First-principles data

compound, space group, case, theory, remark, result, experiment
4H-Ag(0001) surface, "P6_3/mmc, no. 194", 12.1 Å film, MEAM (force field), -, surface energy 0.83 J/m2, Ag (Fm-3m): mean surface energy 1.14 J/m²
CoCu, "R-3m, no. 166", "neutral cobalt vacancy, 32-atom cell, Co-rich", DFT (PBEsol), -, formation energy 1.44 eV, -
rutile SnO2(001) surface, -, 6.4 Å film, DFT (PBEsol), -, calculated band gap 0.85 eV, "bulk SnO2 (rutile, P42/mnm): band gap 3.5 eV"
BaCu2B2O6, "I4/mcm, no. 140", -, MACE-MPA-0 (machine-learned potential), not the ground state, formation energy -2.04 eV/atom, -
LiBGeO4, I-4, "(100) surface, 6.8 Å film", SevenNet-0+D3(BJ) (machine-learned potential), -, surface energy 1.35 J/m2, -
Sr2ZrTiO6, Fm-3m, -, PBE+U, -, volume 13.3 Å³/atom, -
Pb3SSe2, "P-3m1, no. 164", -, HSE06@PBE, -, calculated band gap 0.77 eV, -
hexagonal NiSe, "P6_3/mmc, no. 194", "neutral nickel on the selenium site, 32-atom cell", DFT (r2SCAN), -, mean outward shift of the defect site's first shell of neighbours 0.005 Å; largest shift of a host atom 0.110 Å, -
WMoSe4, "C2/m, no. 12", "free-standing 2D crystal, 2 layers", HSE06@PBE, -, calculated smallest direct gap 1.795 eV, "bulk WMoSe4 (alloy, P63/mmc): smallest direct gap 1.56 eV (optical absorption at room temperature)"
ScYSi2O7, "C2, no. 5", -, MS2, -, calculated band gap 5.20 eV, -
SnSi2Ge3, P3m1, "Ga substituting for Sn, 1 in 4", DFT (LDA), -, density of states within about 0.4 eV of the Fermi level 0.113 states/eV per atom, -
γ-TeO2(001) surface, -, 17.6 Å film, HSE06@PBE, -, ionization energy 7.82 eV, -
SnGeSi2O8, P1, -, DFT (PBE), doubtful: it includes the strain energy of another functional's geometry, energy of mixing from GeSiO4 and SnSiO4 in the Pc structure 5.603 meV/atom, -
Ta3CrSe8, -, "substitutional arsenic on the selenium site (site 3 of 4) in a sheet, 1 in 24", DFT (LDA), -, density of states within about 0.4 eV of the Fermi level 0.361 states/eV per atom; spin polarisation near the Fermi level -11.65 %; largest spin moment on one atom 1.571 μB, -
MnCo2ZnF8, "Pm, no. 6", -, PBE+U, doubtful: it includes the strain energy of another functional's geometry, energy of mixing from Co3ZnF8 and Mn3ZnF8 in the P2/m structure 172.8 meV/atom, -
rock-salt PbSe(001) surface, -, 15.5 Å film, DFT (r2SCAN), doubtful: it includes the strain energy of another functional's geometry, surface energy 0.24 J/m2, -
rhombohedral Ni3S2(0001) surface, -, 7.0 Å film, DFT (PBEsol), -, density of states within about 0.2 eV of the Fermi level 1.090 states/eV per atom, -
Ba3Al2Si2, "Immm, no. 71", "neutral aluminum on the silicon site, 35-atom cell", DFT (r2SCAN), -, density of states within about 0.4 eV of the Fermi level 0.473 states/eV per atom, -
Co2Ni2Al3In, "I4mm, no. 107", -, DFT (PBEsol), -, formation energy -0.43 eV/atom, -
TaNb2C3, "P2/m, no. 10", "neutral niobium vacancy (site 3 of 3), 24-atom cell, from the pure elements", DFT (PBEsol), -, formation energy 5.05 eV, -
beta-LiAlH4, -, "neutral aluminum on the lithium site, 60-atom cell, from the pure elements", PET-OMat-S (machine-learned potential), -, formation energy 2.91 eV, -
In3Ga2P3As2(11-20) surface, "R3m, no. 160", 4.1 Å film, DFT (PBEsol), -, electron affinity 3.71 eV, -
HfVTe4, "P2/m, no. 10", "free-standing 2D crystal, 2 layers", DFT (LDA), -, density of states within about 0.2 eV of the Fermi level 0.588 states/eV per atom; spin polarisation near the Fermi level 50.39 %; largest spin moment on one atom 1.175 μB, -
2H-MoTe2, "P6_3/mmc, no. 194", "free-standing 2D crystal, 1 layer", rev-vdW-DF2, -, hole mass (harmonic mean over directions) 0.703 m_e, -